{"compound": "GePb4C4Sn", "space_group": "I-4, #82", "method": "r²SCAN", "Voigt–Reuss–Hill shear modulus [GPa]": 53.99, "E_Hill [GPa]": 133.4, "second-order elastic constant C11 [GPa]": 144.6, "second-order elastic constant C12 [GPa]": 47.59, "second-order elastic constant C13 [GPa]": 59.58, "second-order elastic constant C33 [GPa]": 134.3}
{"compound": "HfMo2Se2Te4", "space_group": "P3m1", "method": "HSE06", "computed band-gap energy [eV]": 0.00}
{"compound": "Sr2IrPtSi2", "space_group": "P-4m2, #115", "method": "r²SCAN", "ΔE_f [eV per atom]": -0.81}
{"compound": "Sc3Cu2Hg", "space_group": "P4/mmm, #123", "method": "vdW-DF-cx", "computed band-gap energy [eV]": 0.00}
{"compound": "SiGe5O12", "space_group": "Cm, #8", "system": "under 6 GPa", "method": "HSE06", "computed smallest direct gap [eV]": 5.783}
{"compound": "Ti3Cu4", "space_group": "I4/mmm, #139", "system": "+2.4% (001) biaxial strain, out-of-plane dimension fixed", "method": "PET-OMat-S (machine-learned potential)", "E(ε) − E(0) [meV/atom]": 13.65, "average of the two in-plane principal stresses (tension taken as positive) [GPa]": 6.193}
{"compound": "ZrSiS4", "space_group": "I41/amd, #141", "method": "HSE06", "computed band-gap energy [eV]": 2.51}
{"compound": "Rh6Pt", "space_group": "C2/m", "system": "+1.6% uniaxial strain along [010]", "method": "optB88-vdW", "density of electronic states g(E) within roughly 0.2 eV on either side of the Fermi level [states/eV per atom]": 1.449}
{"compound": "Hf5Os4Co", "space_group": "P4/mmm, #123", "system": "(001)-plane biaxial strain: -3%", "method": "PBEsol", "remark": "doubtful", "net magnetization [μ_B/atom]": 0.10}
{"compound": "Ga5Sb3S", "space_group": "P63/mcm, #193", "method": "r²SCAN", "average volume per atom [Å3/atom]": 22.5}
{"compound": "CsScMgF6", "space_group": "P312, #149", "method": "SevenNet-0 (machine-learned potential)", "ΔE_f [eV per atom]": -3.55}
{"compound": "FeGeO3", "space_group": "Cmcm, #63", "method": "r²SCAN", "average volume per atom [Å3/atom]": 9.4, "experiment": "FeGeO3 (C2/c): volume = 11.36 Å³/atom (diffraction)"}
{"compound": "CoCuAuNi2", "space_group": "P4mm, #99", "system": "(001)-plane biaxial strain: -0.8%", "method": "EAM (force field)", "E(ε) − E(0) [meV/atom]": 0.494, "average of the two in-plane principal stresses (tension taken as positive) [GPa]": -0.833}
{"compound": "Co2AgCuAl6", "space_group": "P3m1, #156", "method": "r²SCAN-L", "density of electronic states g(E) within roughly 0.2 eV on either side of the Fermi level [states/eV per atom]": 0.360}
{"compound": "ordered In0.4Ga0.6P", "space_group": "Cm, #8", "system": "-1.2% uniaxial strain parallel to [010]", "method": "PBEsol", "harmonic mean of the directional hole effective masses [m0]": 0.183, "E(ε) − E(0) [meV/atom]": 1.179, "σ_uniaxial (tensile > 0) [GPa]": -1.385}
{"compound": "CrMn2Co", "space_group": "Fm-3m, #225", "system": "(110)-plane biaxial strain: +1.6%", "method": "PBEsol", "remark": "doubtful", "mass density [g/cm3]": 8.036, "average nearest-neighbour interatomic distance [Å]": 2.434, "shortest Mn nearest-neighbour distance [Å]": 2.432, "maximum first-shell bond length around manganese [Å]": 2.481, "out-of-plane strain ε_⊥ for the (110) orientation [%]": -1.023}
{"compound": "Nb5Mn", "space_group": "P4/mmm", "method": "LDA", "density of electronic states g(E) within roughly 0.2 eV on either side of the Fermi level [states/eV per atom]": 0.963}
{"compound": "MoZr2TiN2", "space_group": "Amm2, #38", "method": "PBEsol", "ΔE_f [eV per atom]": -1.20}
{"compound": "LaSeF", "space_group": "P63/mmc, #194", "system": "+2% (0001) biaxial strain, out-of-plane dimension fixed", "method": "PBEsol", "average nearest-neighbour interatomic distance [Å]": 2.703, "shortest La nearest-neighbour distance [Å]": 2.459, "maximum first-shell bond length around lanthanum [Å]": 2.459}
{"compound": "Ta3Cr2Mo4", "space_group": "P-3m1, #164", "method": "MACE-MPA-0 (machine-learned potential)", "lowest ω_opt(Γ) (< 0 if imaginary) [1/cm]": 100.4}
{"compound": "MgHg2Be2Se5", "space_group": "I-4m2, #119", "method": "revTPSS", "remark": "doubtful: it includes the strain energy of another functional's geometry", "ΔE_f [eV per atom]": -0.58}
{"compound": "Mo3Se4Te2", "space_group": "P3m1, #156", "method": "GW (G0W0 from r²SCAN)", "computed smallest direct gap [eV]": 1.152}
{"compound": "Cs2MnCl4", "space_group": "I4/mmm, #139", "method": "MACE-MPA-0 (machine-learned potential)", "remark": "not the ground state", "ΔE_f [eV per atom]": -1.76, "experiment": "Cs2MnCl4 (phase not stated): formation enthalpy = -333.8 kcal/mol, or -2.068 eV/atom (298 K, solution calorimetry)"}
{"compound": "TiTaMoIr", "space_group": "F-43m, #216", "method": "PET-OMat-S (machine-learned potential)", "lowest ω_opt(Γ) (< 0 if imaginary) [1/cm]": 153.6}
{"compound": "LaAu4In3", "space_group": "P4/mmm", "method": "PBEsol", "lowest ω_opt(Γ) (< 0 if imaginary) [1/cm]": -46.38}
{"compound": "Hf4NiGaN2", "space_group": "P-6m2, #187", "method": "PET-OMat-S (machine-learned potential)", "Voigt–Reuss–Hill shear modulus [GPa]": 85.71, "E_Hill [GPa]": 218.8, "second-order elastic constant C11 [GPa]": 270.8, "second-order elastic constant C12 [GPa]": 105.0, "second-order elastic constant C13 [GPa]": 112.5, "second-order elastic constant C33 [GPa]": 264.5}
{"compound": "MgPbZn2Se2S2", "space_group": "Cm, #8", "method": "HSE06", "computed smallest direct gap [eV]": 2.715, "harmonic mean of the directional hole effective masses [m0]": 0.652}
{"compound": "Co3C", "space_group": "R-3c", "method": "PBEsol", "density of electronic states g(E) within roughly 0.2 eV on either side of the Fermi level [states/eV per atom]": 1.151, "spin polarisation near the Fermi level [%]": -58.26, "maximum local spin moment [μB]": 0.754}
{"compound": "FeRh4AuGa2", "space_group": "P4/mmm, #123", "method": "r²SCAN", "net magnetization [μ_B/atom]": 0.62}
{"compound": "Sr2GeO2S2", "space_group": "C2/m", "method": "PBEsol+D3", "θ_D from elastic constants [K]": 372.2}
{"compound": "ZnAlSbS", "space_group": "R3m, #160", "method": "r²SCAN", "computed smallest direct gap [eV]": 0.224}
{"compound": "HfSn2PtS8", "space_group": "C2/m, #12", "method": "PET-OMAD-S (machine-learned potential)", "remark": "without LO-TO splitting", "highest phonon wavenumber at q = 0 (without LO–TO splitting) [1/cm]": 329}